Simulation summary

We ran r2SCAN meta-GGA on the (100) surface of Y5PtS4 (I4/mmm) (7.8 Å film) and found that its density of states N(E) averaged over approximately EF ± 0.2 eV is 0.613 states/eV per atom. When zinc on the aluminum site (Zn_Al) in Sc3AlO (Pm-3m) (site fraction 1/8) is calculated with DFT (PBEsol), the energy of substitution is 0.20 eV. We ran DFT (PBEsol) on the (010) surface of Ba2PtSi (Amm2) (slab thickness = 5.0 Å) and found that its E_surf is 0.47 J/m2. When Cu2NiSn (P4/nmm) is calculated with r2SCAN meta-GGA, the cell volume per atom is 13.5 Å³/atom. Experiment gives Cu2NiSn (Fm-3m) a volume of 13.26 Å³/atom (diffraction). We ran r2SCAN+rVV10 on a neutral Pb vacancy (next to 3 S and 3 Se) in Pb7SnS6Se2 (P-1) (32-atom cell, from the pure elements) and found that its formation energy E_f is 1.56 eV. We ran DFT (PBEsol) on a (11-20) surface slab of Pt2Zn4AlSi (thickness ≈ 10 Å, indices referred to the ordered cell, Rh substituted for the outermost Pt) and found that its electron work function is 4.76 eV. When iron on the rhodium site (Fe_Rh) in Ru5Rh2Al7 (P2/m) (site fraction 1/4) is calculated with HSE06 hybrid DFT, the density of states N(E) averaged over approximately EF ± 0.4 eV is 0.287 states/eV per atom, the DOS spin polarization near EF is -3.49 %, the total magnetization of the cell is 3.624 Bohr magnetons and the maximum atom-resolved spin moment is 3.258 Bohr magnetons. We ran r2SCAN meta-GGA on silver on the cobalt site (Ag_Co) in Co3Si (P63/mmc) (site fraction 1/18) and found that its lattice constant a is 4.949 Å, its c is 3.950 Å, its mean distance between the dopant and its 12 nearest neighbours is 2.530 Å and its per-atom volume change ΔV/V0 is 3.160 %. We ran HSE06 hybrid DFT on the (010) surface of Ag2HgSnS3Te (Cm) (slab thickness = 12.3 Å) and found that its E_surf is 0.23 J/m2. We ran SOGGA on the (110) surface of ZrTiC (C2/m) (slab thickness = 12.2 Å) and found that its E_surf is 2.86 J/m2. When Sc6In2N (Fm-3m) is calculated with BEEF-vdW, the density of states N(E) averaged over approximately EF ± 0.4 eV is 0.926 states/eV per atom. When the (100) surface of Hf2TaSi2 (P4/mbm) (slab thickness = 16.9 Å) is calculated with r2SCAN+rVV10, the electron work function is 4.06 eV.